1. tetragonal Ta1 Zn4 Zr5(110) (space group P4/mmm), 9.4 Å thick: HISS density of states within about 0.2 eV of the Fermi level 0.653 states/eV per atom
2. SrLa2SnO6 (space group R3): r²SCAN electron effective mass 0.50 m_e
3. orthorhombic barium zinc oxysulfide (BaZnOS) (space group Pca2_1), (100) facet, 15.6 Å thick: vdW-DF3-opt1 (remark: doubtful: it includes the strain energy of another functional's geometry) surface energy 0.5 J/m2
4. orthorhombic Cu1 Sc3 (space group Pnma): r²SCAN lattice constant a 6.247 Å, lattice constant b 8.808 Å, lattice constant c 6.077 Å, density 3.941 g/cm³, mean distance to the nearest neighbour 2.592 Å, shortest distance between two atoms 2.549 Å
5. orthorhombic Hg2 S1 Te1 (space group Fdd2): optPBE-vdW volume 32 Å³/atom
6. orthorhombic Ag2 Al2 Cu1(010) (space group Imm2), 3.8 Å thick: HSE06 (remark: doubtful) density of states within about 0.2 eV of the Fermi level 0.308 states/eV per atom
7. MgTaPt2 (space group P4/mmm), (110) surface, 6.1 Å film: PBEsol surface energy 2.1 J/m2
8. cubic Hf3 Li4 Pb4 Rh4 Ti1 (space group P-43m): EV93 birefringence (extraordinary less ordinary index) 0.000
9. tetragonal Cd3 Se2 Te1 (space group I-4m2), point defect Te(i) (q = 0), 30 atoms per supercell, pure elements as reference: r²SCAN formation energy 1.8 eV
10. monoclinic Bi1 O3 Sc1(001) (space group P2_1/c), 7.5 Å thick: r2SCAN+rVV10 ionization potential 6.0 eV
11. tetragonal gallium(III) arsenide (GaAs) (space group P4_2/mnm), (100) facet, 10.4 Å thick: PBEsol+D3(BJ) electron affinity 4.2 eV [experimental value: GaAs (F-43m): electron affinity 4 eV (single crystal, (100) face, photoemission yield spectroscopy)]
12. tetragonal Co2 Hf1 Ir2 Ti1 Zn2 (space group P-4m2), point defect V(Ir) (q = 0), calculated in a cell of 32 atoms: N12 density of states within about 0.4 eV of the Fermi level 0.449 states/eV per atom
13. molybdic oxide-II, point defect Pt(Mo), dopant: Pt, 25%: HISS calculated widest gap near the Fermi level 1.397 eV, calculated gap between filled and empty levels 1.397 eV, net spin moment of the cell 2 μB, largest spin moment on one atom 1.212 μB [experimental value: undoped MoO3 (Pnma): band gap 2.9 eV (direct)]
14. orthorhombic Sc1 Se1 Te1 (space group Cmcm): PBEsol volume 26 Å³/atom
15. orthorhombic Ge3 Sn1(001) (space group Cmcm), hydrogen-terminated film, 4.2 Å thick: r2SCAN+SOC surface energy relative to the bulk and H2 molecules 0.343 J/m²
16. tetragonal Ag1 Al3 Co2 (space group P4/mmm): MS-PBEl density of states within about 0.2 eV of the Fermi level 0.485 states/eV per atom
17. monoclinic C2 Li1 O2 (space group C2/m), point defect Si(C) (site 2 of 2), substituted fraction x = 1/20: LDA (remark: doubtful: it includes the strain energy of another functional's geometry) substitution energy -0.4 eV
18. Ti2NbSn (space group P42/mmc), Hf substituting for Nb, 1 in 8: HSEsol density of states within about 0.4 eV of the Fermi level 0.956 states/eV per atom
19. hexagonal Gd2 Tl1 (space group P6_3/mmc): PET-OMat-S (machine-learned potential) volume 29 Å³/atom [experimental value: volume 28.34 Å³/atom (diffraction)]
20. orthorhombic Au1 Br3 Fr4 (space group Cmmm), point defect V(Br) (q = 0) (site 2 of 2), 32 atoms per supercell, pure elements as reference: SCAN+rVV10 (remark: doubtful: it includes the strain energy of another functional's geometry) formation energy 4.3 eV
21. trigonal Pt3 S4 Se4 Sn1 (space group P-3m1), point defect Cl(S) (site 1 of 2), substituted fraction x = 1/16: GFN1-xTB (tight binding) (remark: doubtful: it relaxed to a cell whose proportions differ from the given one's by over 8%) calculated gap between filled and empty levels 0.000 eV
22. orthorhombic silver(I) selenate (Ag2SeO4) (space group Fddd), point defect Li(Ag), substituted fraction x = 1/8: TASK calculated widest gap near the Fermi level 1.805 eV, calculated gap between filled and empty levels 1.805 eV
23. KEuSiS4 (space group P21/m), Sb substituting for Si, 1 in 4: PBEsol lattice constant a 6.560 Å, lattice constant b 6.465 Å, lattice constant c 8.665 Å, mean distance from the doped site to its 4 nearest neighbours 2.331 Å, change in volume per atom 4.002 %
24. Sc3Zr2N4 (space group R-3m), (10-11) surface, 5.5 Å film: HISS work function 3.6 eV